Q: What does r²SCAN give for CrSBr (chromium sulfide bromide) [No. 59] (remark: the magnetic order is undecided)?
A: The max. atomic moment is 2.79 μB, the magnetic polarization J is 0.50 T and the energy of the lowest non-ferromagnetic order relative to the ferromagnetic state is 0.0 meV per magnetic atom.
When it is measured, the ordered moment is 3.09 μB (for Cr, at 1.8 K, by neutron diffraction, on a powder) and the saturation moment per atom is 0.9167 μB (orthorhombic layered van der Waals, single crystal, in a saturating field, magnetization).

Q: What does r²SCAN give for CePdGe [Pnma]?
A: The max. atomic moment is 0.84 μB, the magnetic polarization J is 0.00 T, the modulus of the electron spin polarization P(E_F) is 0.0 % and the energy of the lowest non-ferromagnetic order relative to the ferromagnetic state is -10 meV per magnetic atom.

Task: estimate the r²SCAN+U result for Mg2CoMoO6 [No. 146].
Answer: max. atomic moment 2.58 μB and energy of the lowest non-ferromagnetic order relative to the ferromagnetic state -5 meV per magnetic atom

Task: estimate the r²SCAN+U+rVV10 result for Rb2MnCl6 [Fm-3m].
Answer: max. atomic moment 3.16 μB, magnetic polarization J 0.00 T and energy of the lowest non-ferromagnetic order relative to the ferromagnetic state -3 meV per magnetic atom